Simulation summary

GeSe, 2D form, in-plane εxx = εyy = +0.75% / HSEsol / ionization energy 5.29 eV
ordered Ga0.5Al0.5Bi (No. 156) / WC / density of states within about 0.2 eV of the Fermi level 0.048 states/eV per atom / shear modulus (Hill average) 21.49 GPa / Young's modulus (Hill average) 55.27 GPa / elastic constant C11 74.64 GPa / elastic constant C12 31.46 GPa / elastic constant C13 22.15 GPa
MoCoNiSi3 (R3m) / PBE / density of states within about 0.2 eV of the Fermi level 0.640 states/eV per atom
Ga3AlO6 (Cm), at 3 GPa / PBE0@PBE / calculated band gap 5.36 eV; vs experimental value: Al0.5Ga1.5O3 (alloy, monoclinic beta, C2/m): band gap 5.15 eV (film, XPS energy loss onset)
In2TeS (Ima2) / PBEsol / lattice constant a 6.746 Å / lattice constant b 8.123 Å / lattice constant c 8.098 Å / density 5.827 g/cm³ / mean distance to the nearest neighbour 2.796 Å
MnCo (No. 123), (110)-plane biaxial strain: -1% / PBEsol / strain normal to the (110) plane 1.004 %
SbNiS3 (No. 12) / LDA / density of states within about 0.2 eV of the Fermi level 0.549 states/eV per atom
Ga (No. 64), (100)-plane biaxial strain: +1% / PBE / mean Fermi velocity 7.547 10⁵ m/s
xenotime YPO4 (No. 141), shear strain of +4.5% between the [100] and [001] directions / HSE06@PBE / calculated smallest direct gap 8.041 eV; vs experimental value: unstrained YPO4 (I41/amd): optical gap 8.55 eV (powder, 7 K, exciton peak in VUV luminescence excitation spectrum)
ordered Ga0.6Al0.4Sb0.2As0.8 (No. 160) / PBE / density 4.566 g/cm³ / mean distance to the nearest neighbour 2.502 Å / lattice constant a 4.129 Å / lattice constant c 50.59 Å / mean distance from the Sb site to its 4 nearest neighbours 2.617 Å
Mn2Co2N (No. 65) / r2SCAN / density of states within about 0.2 eV of the Fermi level 0.644 states/eV per atom / spin polarisation near the Fermi level -32.28 % / largest spin moment on one atom 2.960 μB
PbZnSe2 (No. 160), at p = 4.5 GPa / PBEsol / lattice constant a 3.919 Å / lattice constant c 23.80 Å / density 6.773 g/cm³ / mean distance to the nearest neighbour 2.494 Å / shortest distance from Pb to its first shell of neighbours 2.774 Å / longest distance from Pb to its first shell of neighbours 2.774 Å